Calculated properties

rock salt HfC by DFT (PBEsol) => average volume per atom 12.3 Å³/atom
β-SrCN<sub>2</sub> by r2SCAN0 => average volume per atom 17.1 Å³/atom [observed: volume 17.12 Å³/atom (293 K, diffraction)]